DFT results

Task: estimate the DFT-r2SCAN result for tetragonal Hf$_2$WRe$_2$Os (space group P4/mmm, #123).
Answer: volume 16.6 Å³ per atom

Task: estimate the DFT-r2SCAN result for monoclinic CaBiI (space group P2$_1$/m, #11).
Answer: width of the hyperbolic range of photon energy 1.46 eV, chroma C* 25, lightness L* 74, redness a* 8, yellowness b* 23 and share of sunlight that a flat surface absorbs 46 %

Q: What does DFT-r2SCAN give for NaCl-type LaAs?
A: The volume is 29.8 Å³ per atom.
Experimentally, LaAs (Fm-3m) has a volume of 28.72 Å³/atom (diffraction).

Task: estimate the r2SCAN+rVV10, for the best-conducting or the mean polarisation result for Ti2VAu (space group P42/mmc).
Answer: energy of the lowest plasmon for the best-conducting or the mean polarisation 13.74 eV

Task: estimate the r2SCAN+rVV10 result for monoclinic CsC$_2$O$_2$ (space group C2/m, #12).
Answer: density 3.54 g/cm³, energy above competing phases 233 meV/atom and cohesive energy 5.52 eV/atom

Task: estimate the r2SCAN, for the best-conducting or the mean polarisation result for tetragonal Li$_3$MgPd$_2$Ge$_2$ (space group I-42d, #122).
Answer: energy of the lowest plasmon for the best-conducting or the mean polarisation 2.54 eV

Q: What does r2SCAN, of the electrons alone, at long wavelengths give for B2O3 (space group I-43d)?
A: The refractive index is 1.712 and the birefringence is 0.000.
Experimentally, B2O3 (amorphous) has a refractive index of 1.463 (at 589 nm). Experimentally, B2O3 (hexagonal, P3121) has a size of the birefringence of 0.033.

Q: What does DD-r2SCANH with spin-orbit coupling give for monoclinic Cs$_2$AgPSe$_4$ (space group C2, #5)?
A: The calculated band gap is 3.31 eV.

Task: estimate the DFT-r2SCAN result for orthorhombic LiAgCl$_2$ (space group Pmn2$_1$, #31).
Answer: static permittivity 5.5

Task: estimate the anisotropic Eliashberg theory in r2SCAN result for Zr2Ga3 (space group Fdd2).
Answer: superconducting temperature by anisotropic Eliashberg theory in r2SCAN 0.1 K

Task: estimate the DFT-r2SCAN result for hexagonal Sc$_2$MoTc$_3$ (space group P6$_3$/mmc, #194).
Answer: density 7.76 g/cm³, energy above competing phases -7 meV/atom, cohesive energy 5.67 eV/atom and states at Fermi level 0.71 per eV per atom

Task: estimate the r2SCAN+rVV10, from the Fermi surface result for cubic NaLaRhH$_6$ (space group F-43m, #216).
Answer: mean plasma frequency 2.83 eV

Task: estimate the r2SCAN+rVV10 result for orthorhombic K$_2$NiP$_2$ (space group Cmcm, #63).
Answer: density 2.77 g/cm³, energy above competing phases -32 meV/atom and cohesive energy 3.35 eV/atom

Q: What does DFT-r2SCAN give for triclinic NaVWO$_6$ (space group P1, #1)?
A: The density is 5.42 g/cm³, the energy above competing phases is 58 meV/atom and the cohesive energy is 5.78 eV/atom.

Q: What does r2SCAN+rVV10 give for orthorhombic SnBrCl (space group Pnma, #62)?
A: The energy of formation is -1.03 eV per atom.

Q: What does DFT-r2SCAN give for hexagonal Mg$_3$B$_2$ (space group P6$_3$/mmc, #194) (wavelength: 830, thickness: 10)?
A: The least plasma energy over polarisations is 4.68 eV, the energy of the lowest plasmon is 5.30 eV and the width of the clear window above the lowest plasmon is 0.00 eV.

Q: What does DFT-r2SCAN give for monoclinic ThCoH$_4$ (space group P2$_1$/m, #11) (spin polarization neglected)?
A: The volume is 9.2 Å³ per atom.

Task: estimate the DFT-r2SCAN result for tetragonal ZnIn$_2$Te$_4$ (space group I-42m, #121).
Answer: volume 34.5 Å³ per atom

Q: What does DFT-HSE06 give for tetragonal NaMnAs (space group P4/nmm, #129)?
A: The calculated band gap is 1.61 eV.

Q: What does r2SCAN+rVV10 give for ZrTiTe2 (space group P-6m2)?
A: The volume is 22.6 Å³ per atom.

Task: estimate the r2SCAN+rVV10 result for rhombohedral Cr$_3$SbSe$_6$ (space group R-3, #148).
Answer: density 5.39 g/cm³ and cohesive energy 3.68 eV/atom

Q: What does DFT-r2SCAN give for rhombohedral Hg$_3$(BO$_3$)$_2$ (space group R-3c, #167)?
A: The energy of formation is -1.42 eV per atom.

Q: What does a calculation of effective masses (r2SCAN on HSE06's structure, without spin-orbit coupling) give for CdSiTeO6 (space group P312)?
A: The hole mass in the lightest direction is 2.41 mₑ, the hole mass in the heaviest direction is 3.95 mₑ, the holes' distance to the next band at their edge is 0.16 eV, the electrons' least distance to the next band, among the states near their edge is 3.47 eV and the holes' least distance to the next band, among the states near their edge is 0.03 eV.

Task: estimate the DFT-HSE06 result for monoclinic K$_2$Ti$_3$O$_7$ (space group P2$_1$/m, #11).
Answer: calculated band gap 4.76 eV

Q: What does r2SCAN+rVV10 give for orthorhombic Ca$_5$MgP$_4$ (space group Pnma, #62)?
A: The volume is 24.2 Å³ per atom.

Task: estimate the HISS result for rhombohedral CsGeI$_3$ (space group R3m, #160).
Answer: calculated band gap by HISS 1.26 eV and calculated excess of the least direct gap over the band gap by HISS 0.00 eV
Experiment gives it a band gap of 1.63 eV.

Q: What does DFT-r2SCAN give for cubic Er$_6$MgPb (space group Fm-3m, #225)?
A: The volume is 28.1 Å³ per atom.

Q: What does r2SCAN with independent particles and HSE06's gap give for orthorhombic K$_2$Te$_3$ (space group Immm, #71) (gap: HSE06, wavelength: 589, thickness: 500)?
A: The electronic permittivity by independent particles is 10.30.

Q: What does DFT-r2SCAN give for Ta2RePd2 (space group I4/mmm)?
A: The energy of formation is -0.44 eV per atom.

Task: estimate the PET-MAD, anharmonic (SCPH), on a structure that the potential relaxed and DFT didn't result for suredaite (PbSnS$_3$) (temperature: 300).
Answer: lowest static frequency in the superlattice at 300 K by SCPH in a learned potential 18 cm⁻¹, static frequency of the softest mode that doubles the cell at 300 K by SCPH in a learned potential 18 cm⁻¹, anharmonicity σ, with zero-point motion, at 300 K by SCPH in a learned potential 0.25, vibrational free energy at 300 K by SCPH in a learned potential -27.2 meV per atom and temperature from which it is stable by SCPH in a learned potential 0.0 K

Task: estimate the r2SCAN+rVV10 result for orthorhombic Bi$_2$MoO$_6$ (space group Aea2, #41).
Answer: energy of formation -1.80 eV per atom

Q: What does Boltzmann equation in PET-MAD (on a structure that the potential relaxed and DFT didn't) give for tetragonal ZnF$_2$ (space group I4$_1$/amd, #141) (temperature: 300)?
A: The free path beyond which half of the heat is carried at 300 K by the Boltzmann equation in a learned potential is 10.1 nm.